First-principles data

chalcopyrite cadmium silicon arsenide (space group I-42d) was studied in r²SCANh, where its theoretical Eg^dir equals 1.61 eV, its crystallographic density Dx equals 5.07 g/cm³ and its formation energy with respect to competing phases equals -52 meV atom⁻¹. In the lab, CdSiAs2 (I-42d) shows a band gap of 1.55 eV (chalcopyrite) and a density of 5.12 g/cm³ (chalcopyrite, X-ray density, X-ray diffraction). Within r²SCAN, LiNbN2 (space group P6_3/mmc) is found to have a theoretical Eg^dir of 1.55 eV. Zr3O4TeS (space group P4/nmm) was studied in HSE06, where its theoretical Eg^dir equals 1.42 eV. BiOF (bismuth oxyfluoride) (space group P4/nmm) was studied in HSE06, where its theoretical Eg^dir equals 3.28 eV. Experimentally, it has a band gap of 3.93 eV (powder, diffuse reflectance).